Simulation summary

formula  space group  system  functional  remark  result  lab value
orthorhombic As4Ba2CrNi2W  C222  periodic 1/1 multilayer  SevenNet-0 (machine-learned potential)  -  formation enthalpy -0.57 eV atom⁻¹  -
tetragonal BaHgSnSr  P4/mmm  periodic 2/2 multilayer  WC  -  DOS near E_F (about ±0.4 eV) 0.498 states/eV per atom  -
tetragonal In2SSe  P4/mmm  periodic 1/1 multilayer  SG4  -  formation enthalpy -0.40 eV atom⁻¹  -
cubic BiNaSrZn  F-43m  -  HSE  -  computed band gap 0.41 eV  -
triclinic BrClO4Sb2Sr2  P-1  periodic 2/2 multilayer  optB88-vdW  -  hole effective mass (harmonic mean over directions) 1.162 m₀  -
cubic GaPd  Pm-3m  -  HSE  -  volume 14.7 Å³ per atom  GaPd (P213): volume = 14.68 Å³/atom (295 K, diffraction)
tetragonal Co2Nb3Ni2Ta  I4mm  periodic 1/1 multilayer  LDA  doubtful: it includes the strain energy of another functional's geometry  formation enthalpy -0.13 eV atom⁻¹  -
MnCo6Pt  Pmm2  -  GGA-PBEsol  doubtful  volume 11.0 Å³ per atom  -